DFT results

* (110) AlGaN2 surface in P4/mmm, No. 123, 6.2-Å-thick slab: DFT (PBEsol) calculated energy gap 0.43 eV
* TiRuO4, (010) film, about 13 Å thick ({110} on the underlying tetragonal axes): r2SCAN meta-GGA calculated energy gap 0.00 eV
* β-HgS in F-43m: PBE+D3 calculated energy gap 0.00 eV [experiment: HgS (F-43m): optical gap = 0.54 eV (film, absorption edge from transmission and reflection)]
* Ge3O8Si in C2, No. 5: HSE06@PBE calculated energy gap 5.77 eV
* Ge2SiN4 in P21/m, (010) surface, 7.6 Å film: HSE06@PBE calculated energy gap 2.17 eV
* HfSSe in C2/m: HSE06@PBE calculated energy gap 1.18 eV
* HfZrSO3 in Amm2: TPSS calculated energy gap 1.51 eV
* HfZrSn2O8 in Pmm2: PBE0@PBE calculated energy gap 5.46 eV
* scotlandite (O3PbS), (010) surface plane, 10.6-Å-thick slab: HSE06@PBE calculated energy gap 4.23 eV
* TiW4 in R-3m, No. 166: WC calculated energy gap 0.00 eV
* LaO8Si2Ta in I-4m2, No. 119: DFT (PBE) calculated energy gap 3.08 eV
* (110) cubic InP surface in F-43m, No. 216, 12.4-Å-thick slab: PBE0@PBE calculated energy gap 2.45 eV [experiment: bulk InP (cubic (-43m), F-43m): band gap = 1.35 eV]